Simulation summary

compound & symmetry & system & functional & remark & result & experimental value \\
\hline
IrNiSi4 & R-3m & +1.6% uniaxial strain along [0001], other dimensions held & r2SCAN & - & density of states within about 0.2 eV of the Fermi level 0.188 states/eV per atom & - \\
NbCu7 & Fm-3m & - & HISS & - & density of states within about 0.2 eV of the Fermi level 0.245 states/eV per atom; spin polarisation near the Fermi level -13.57 %; largest spin moment on one atom 1.645 μB & - \\
ZnBe$_{2}$BaB$_{2}$O$_{6}$F$_{2}$ & P$\bar{3}$ & at 2 GPa & PBEsol & doubtful & hole mass (harmonic mean over directions) 2.143 m_e & - \\
Cd$_{4}$CuAg & C2/m & - & r2SCAN & - & density 9.318 g/cm³; mean distance to the nearest neighbour 2.766 Å; lattice constant a 10.57 Å; lattice constant b 3.247 Å; lattice constant c 6.818 Å; β of the conventional cell 109.0 ° & - \\
tetragonal Na2MnSnS4 & I-4 & - & r2SCAN & - & net moment 0.00 μB per atom & - \\
Ag9InSn2 & P-6m2 & - & AM05 & - & density of states within about 0.4 eV of the Fermi level 0.299 states/eV per atom & - \\
α-SeO$_{2}$ & - & at 4.5 GPa & rev-vdW-DF2 & - & volume 13.1 Å³ per atom & SeO2 (P42/mbc) at ambient pressure: volume = 14.75 Å³/atom (286 K, diffraction) \\
TlNO$_{2}$ & P3$_{1}$21 & +2.4% biaxial strain in the (0001) plane & PBEsol & - & mean electron mass 1.12 electron masses & - \\
CsCl-type HgCa & Pm$\bar{3}$m & - & SevenNet-0 (machine-learned potential) & - & shear modulus (Hill average) 14.00 GPa; Young's modulus (Hill average) 37.28 GPa; elastic constant C11 53.81 GPa; elastic constant C12 28.43 GPa; elastic constant C44 14.95 GPa; Poisson's ratio (Hill average) 0.332 & - \\
WHfSe$_{4}$ & P2/m & - & r2SCAN+rVV10 & - & lattice constant a 6.128 Å; lattice constant b 3.528 Å; lattice constant c 6.229 Å; density 8.362 g/cm³; mean distance to the nearest neighbour 2.580 Å; β of the conventional cell 90.14 ° & - \\
Tl$_{4}$Sc$_{2}$InLuSe$_{8}$ & C2/m & at 2 GPa & TASK & - & calculated band gap 0.17 eV & - \\
Ta$_{2}$SrPb$_{3}$O$_{9}$ & P$\bar{3}$m1 & - & PBEsol & - & mean electron mass 0.51 electron masses & - \\
GaN & P4$_{2}$/mnm & - & mTASK & - & mean electron mass 0.19 electron masses & GaN (P63mc): electron mass = 0.22 m_e (300 K, experimental literature value) \\
PtEu & Cmcm & - & optPBE-vdW & - & net moment 3.42 μB per atom & - \\
AgCuIn2Se4 & I-42m & - & HSE06 & - & calculated smallest direct gap 0.624 eV & AgCuIn2Se4 (alloy, I-42d): band gap = 1.09 eV (film, 300 K, optical transmission) \\
Pt$_{4}$ZrHfTi$_{2}$La$_{2}$ & C222 & - & OFR2 & - & volume 21.6 Å³ per atom & - \\
Pb$_{2}$HgMgAs$_{4}$ & I$\bar{4}$ & - & HSE06 & - & calculated band gap 0.00 eV & - \\
Al$_{6}$MnGe$_{2}$ & P$\bar{6}$2m & on the lattice of MnAl6Sn2 & r2SCAN & doubtful & orbital moment of the most magnetic element 0.013 μB & - \\
Ta$_{2}$TiW$_{2}$C$_{5}$ & R3m & - & WC & doubtful & density of states within about 0.2 eV of the Fermi level 0.362 states/eV per atom & - \\
Zn$_{2}$Au$_{2}$LaCd & P$\bar{3}$m1 & - & SevenNet-l3i5 (machine-learned potential) & - & volume 21.2 Å³ per atom & - \\
In$_{2}$B$_{2}$Al$_{3}$As$_{7}$ & R3m & -1% biaxial strain in the (0001) plane & r2SCAN & - & energy relative to the unstrained cell 2.172 meV/atom; mean in-plane stress, positive in tension -1.575 GPa & - \\
ZnMg$_{5}$ & Amm2 & +3% biaxial strain in the (100) plane & HISS & - & volume 22.3 Å³ per atom & - \\
NiO & I4/m & on the lattice of ZnO & PBEsol & - & density of states within about 0.2 eV of the Fermi level 0.968 states/eV per atom; spin polarisation near the Fermi level -59.93 %; largest spin moment on one atom 1.494 μB & unstrained NiO (Fm-3m): ordered moment = 1.77 μB (for Ni) \\
FrK2NbO4 & I-42m & +4.5% shear strain between [110] and [001] & HSE06 & - & mean electron mass 0.51 electron masses & - \\
FeV2S6 & C2/m & -1% uniaxial strain along [010] & rev-vdW-DF2 & - & volume 16.7 Å³ per atom & - \\
Ga$_{4}$N$_{3}$P & Amm2 & - & PBEsol & - & elastic Debye temperature 525.3 K & - \\
C$_{8}$H$_{6}$N$_{2}$S$_{6}$ & P2$_{1}$/c & at 2 GPa & mTASK & - & hole mass (harmonic mean over directions) 1.044 m_e & - \\
Cu$_{4}$Co$_{3}$Hf$_{3}$ & P3m1 & - & PBEsol & - & volume 14.2 Å³ per atom & - \\
IrGe & F$\bar{4}$3m & - & PBEsol & - & volume 20.4 Å³ per atom & IrGe (Pnma): volume = 15.37 Å³/atom (diffraction) \\
ThTeF$_{2}$ & Pmmn & - & SCAN & doubtful & mean electron mass 2.75 electron masses & - \\
BiSn$_{4}$Ca$_{2}$Sb$_{3}$ & Pm & at 2 GPa & MGGAC & doubtful & density of states within about 0.2 eV of the Fermi level 0.340 states/eV per atom & - \\
AlZr$_{3}$Te & Cmcm & - & r2SCAN & - & volume 24.5 Å³ per atom & - \\